DFT results

| Compound | Symmetry | System | experimental value | Theory | Remark | Result |
|---|---|---|---|---|---|---|
| Na2MgSn | No. 194 | uniaxially strained by +1% along [0001] | unstrained Na2MgSn (P63/mmc): volume = 27.85 Å³/atom (293 K, diffraction) | MACE-MPA-0+D3(BJ) (machine-learned potential) | - | volume 26.2 Å³ per atom |
| hcp Cd | - | - | - | DFT-PBE | - | lowest optical phonon at the zone centre (negative if imaginary) 26.48 cm⁻¹ |
| ordered TiGaSn0.5Ge0.5 | No. 99 | under biaxial strain of -1.2% in the (001) plane | - | DFT-PBE | - | density of states within about 0.2 eV of the Fermi level 0.591 states/eV per atom |
| ordered In0.5Al0.5P0.5Sb0.5 | No. 156 | - | - | PET-MAD-S 1.6 (machine-learned potential) | - | volume 27.5 Å³ per atom |
| ordered Y3Sc0.5In0.5N4 | No. 10 | under biaxial strain of +1% in the (001) plane | - | optB88-vdW | - | volume 14.4 Å³ per atom |
| LiNbO3-type MgSiO3 | - | -2.4% uniaxial deformation along [1-100], cell otherwise fixed | - | PBE+D3(BJ) | - | energy relative to the unstrained cell 7.592 meV/atom; uniaxial stress, positive in tension -12.13 GPa |
| Ta2NbWO8 | No. 12 | under biaxial strain of -2.4% in the (001) plane | - | DFT-PBE | - | computed band gap 0.00 eV |
| ordered Ga0.4Al0.6P0.4As0.6 | No. 8 | - | - | DFT-PBEsol | doubtful: it includes the strain energy of another functional's geometry | energy of formation -0.42 eV per atom |
| B3N2P | Imm2 | - | - | SevenNet-0 (machine-learned potential) | doubtful: it relaxed to a cell whose proportions differ from the given one's by over 8% | energy of formation -0.48 eV per atom |
| HfSi3O8 | No. 12 | keeping the GeSi3O8 lattice | - | DFT-PBEsol | - | computed smallest direct gap 3.529 eV |
| SnO2 | No. 180 | - | - | DFT (r2SCAN) | doubtful: it includes the strain energy of another functional's geometry | energy relative to the R32 structure 5.34 meV/atom |
| CrTiCN | No. 123 | uniaxially strained by -1% along [100] | - | DFT (LDA) | not the ground state | volume 8.7 Å³ per atom |
| HgClI | P-4m2 | +4.5% shear strain between [100] and [001] | - | HSE06@PBE | - | computed band gap 1.65 eV |
| MgW | No. 65 | under biaxial strain of +0.75% in the (001) plane | - | DFT-PBEsol | - | lattice constant a 3.369 Å; lattice constant b 4.265 Å; lattice constant c 4.684 Å; density 10.27 g/cm³; mean distance to the nearest neighbour 2.717 Å; shortest distance from Mg to its first shell of neighbours 2.717 Å |
| ordered Sn0.5Ge0.5N | No. 46 | - | - | DFT (r2SCAN) | - | hole mass (harmonic mean over directions) 0.584 m_e |
| ZnSiN2 | No. 156 | uniaxially strained by +0.5% along [0001] | - | DFT-PBEsol | - | lowest optical phonon at the zone centre (negative if imaginary) 162.6 cm⁻¹ |